DFT results

crystal & space group & system & expt. & method & volume per atom [Å^3/atom] \\
\hline
B1 zirconium(IV) carbide & - & - & volume = 12.98 Å³/atom (298 K, diffraction) & PET-OMAD-S (machine-learned potential) & 13 \\
zinc dioxide (ZnO$_{2}$) & Pa-3, cubic & +2% (001) biaxial strain & - & AM05 & 10 \\
Cs2ThBr2Cl3I & Fmm2 & - & - & PBEsol & 38 \\
WMo3SSe7 & P3m1 & at 3 GPa & - & GFN1-xTB (tight binding) & 18 \\